[PBE] HfTaV2Si4 [Pmmm, #47] (remark: doubtful: it includes the strain energy of another functional's geometry): formation energy per atom = -0.27 eV per atom
[PBE] TiPtAl2 [Fm-3m, #225]: density of states within about 0.2 eV of the Fermi energy = 0.679 states/eV per atom, average vF = 2.913 10⁵ m/s, spin polarisation in the vicinity of the Fermi level = 64.30 %, Hill-averaged shear modulus GH = 53.67 GPa, isotropic Young's modulus in the Voigt–Reuss–Hill (VRH) scheme = 142.8 GPa, elastic stiffness constant C11 = 182.9 GPa
[SevenNet-0 (machine-learned potential)] Ni3Sn3Bi [Cm, #8] (remark: without LO-TO splitting): highest-frequency Γ mode without LO–TO splitting = 191 cm^-1
[PBE] Ga3N2As [P3m1, #156]: mean atomic volume = 15.3 Å^3/atom
[PBEsol] HfC [P63/mmc, #194]: density of states within about 0.2 eV of the Fermi energy = 0.091 states/eV per atom
[MACE-MPA-0 (machine-learned potential)] HgSiSb2 [P4/mmm] (remark: without LO-TO splitting): highest-frequency Γ mode without LO–TO splitting = 135 cm^-1
[PBEsol] MnN [P63mc]: density of states within about 0.2 eV of the Fermi energy = 0.801 states/eV per atom, average vF = 2.766 10⁵ m/s, spin polarisation in the vicinity of the Fermi level = -42.36 %, maximum local spin moment = 1.253 μ_B; vs observed: MnN (theta-MnN, tetragonally distorted NaCl type, I4/mmm): ordered moment 3.3 μB (for Mn, 300 K, neutron powder diffraction)
[r2SCAN] ThAu2Ge2 [P4/nmm, #129], on the lattice of ThPt2Ge2 (remark: doubtful): density of states within about 0.2 eV of the Fermi energy = 0.275 states/eV per atom
[PET-MAD-S 1.6 (machine-learned potential)] HgZnSSe [R3m, #160]: formation energy per atom = -0.57 eV per atom
[PBEsol] In2GaAlN4 [Pm, #6]: length of lattice vector a = 5.473 Å, lattice constant b = 3.331 Å, lattice parameter c = 5.768 Å, crystal density = 6.038 g/cc, mean nearest-neighbor separation = 1.965 Å, lattice angle β of the conventional cell = 90.03 degrees
[PBE+D3(BJ)] Mo2Se3Te [P3m1, #156], +2.4% biaxial strain in the (0001) plane: hole effective mass mh* harmonically averaged over directions = 0.901 m0, strain energy = 14.11 meV atom⁻¹, average in-plane stress (σxx + σyy)/2 (tensile > 0) = 4.481 GPa
[LDA] wurtzite BeTe, -3.6% biaxial strain in the (0001) plane: lowest q = 0 optical phonon frequency ν_opt (minus sign if imaginary) = 66.18 cm^-1, orientationally averaged electronic relative permittivity εr,∞ = 7.748; vs observed: unstrained BeTe (zinc blende, F-43m): electronic permittivity 7 (298 K, infrared reflection)
[SevenNet-0 (machine-learned potential)] SnTa3CGe3 [Cm, #8] (remark: doubtful: it relaxed to a cell whose proportions differ from the given one's by over 8%): Hill-averaged shear modulus GH = 25.46 GPa, isotropic Young's modulus in the Voigt–Reuss–Hill (VRH) scheme = 69.42 GPa, ν_VRH = 0.363, longitudinal sound velocity vl (polycrystalline) = 3.323 km s⁻¹, speed of sound (shear waves, polycrystal) = 1.539 km s⁻¹, θD from elastic constants = 199.9 K
[r2SCAN] Ga4NPAs2 [P-42m], at 2 GPa (remark: doubtful): density of states within about 0.2 eV of the Fermi energy = 0.032 states/eV per atom
[PBE+D3(BJ)] Li2Ag4Se3 [P-3m1, #164]: formation energy per atom = -0.27 eV per atom
[MACE-MPA-0 (machine-learned potential)] Li8SrCdB4O12 [P2/m, #10]: bulk modulus B0 = 73 GPa
[PBE] 3C-SiC [F-43m, #216]: calculated direct gap Eg,dir = 4.527 eV; vs observed: smallest direct gap 6.0 eV (cubic, 300 K)
[PBEsol] Y2ScInN4 [Cm], +2% biaxial strain in the (001) plane, other dimensions held (remark: doubtful): static dielectric constant = 81.3
[PBEsol] AlSb [Immm]: crystal density = 5.519 g/cc, mean nearest-neighbor separation = 2.813 Å, length of lattice vector a = 3.241 Å, lattice constant b = 4.909 Å, lattice parameter c = 5.626 Å, min. NN distance for Al = 2.813 Å; vs observed: AlSb (cubic, F-43m): density 4.26 g/cm³ (298 K)
[LDA] RbMgF3 [Pm-3m, #221], on the lattice of CsMgF3: lowest q = 0 optical phonon frequency ν_opt (minus sign if imaginary) = 127.9 cm^-1, orientationally averaged electronic relative permittivity εr,∞ = 2.220, directionally averaged long-wavelength refractive index = 1.490, birefringence (ne − no) = 0.000
[SevenNet-l3i5 (machine-learned potential)] In4P3Sb [Amm2, #38]: θD from elastic constants = 246.1 K
[vdW-DF2] TiNb4Ru5 [P4/mmm]: mean atomic volume = 16.8 Å^3/atom
[PBEsol] Cs2CuNbSe4 [Fddd, #70], +3% uniaxial strain along [001]: longest Se–neighbour distance in the first coordination sphere = 2.424 Å, average lateral strain = -0.612 %
[HSEsol] CaF2 [Fm-3m]: calculated band-gap energy = 9.38 eV; vs observed: band gap 12.1 eV (bulk)
[PBE] Sr3Ni2O5 [Immm, #71], +2.4% biaxial strain in the (100) plane: mean atomic volume = 14.4 Å^3/atom
[MACE-MPA-0 (machine-learned potential)] MgCdZn4O6 [P3m1, #156]: lowest q = 0 optical phonon frequency ν_opt (minus sign if imaginary) = 39.13 cm^-1
[PBEsol] AuCu5Sn6 [P-3m1], at 4 GPa: density of states within about 0.4 eV of the Fermi energy = 0.306 states/eV per atom
[PBEsol] ScBCO, freestanding sheet: mean nearest-neighbor separation = 1.819 Å, distance between the outermost atomic planes = 3.054 Å, length of lattice vector a = 2.984 Å, mean distance between the scandium site and the 4 closest atoms = 1.983 Å
[PBE] Sr2LaTaO6 [Pmm2] (remark: doubtful): hole effective mass mh* harmonically averaged over directions = 2.821 m0
[optB88-vdW] Ca2RuNbO6 [P4/mmm, #123], at 1.5 GPa: calculated band-gap energy = 0.00 eV
[PBEsol] YSc2In3N6 [C2/m], +1.5% biaxial strain in the (010) plane: longest Y–neighbour distance in the first coordination sphere = 2.421 Å, out-of-plane strain normal to (010) = -0.781 %
[PBE] Li3Sb [Fm-3m, #225], +1.2% biaxial strain in the (111) plane: lowest q = 0 optical phonon frequency ν_opt (minus sign if imaginary) = 154.5 cm^-1, orientationally averaged electronic relative permittivity εr,∞ = 10.25, directionally averaged long-wavelength refractive index = 3.202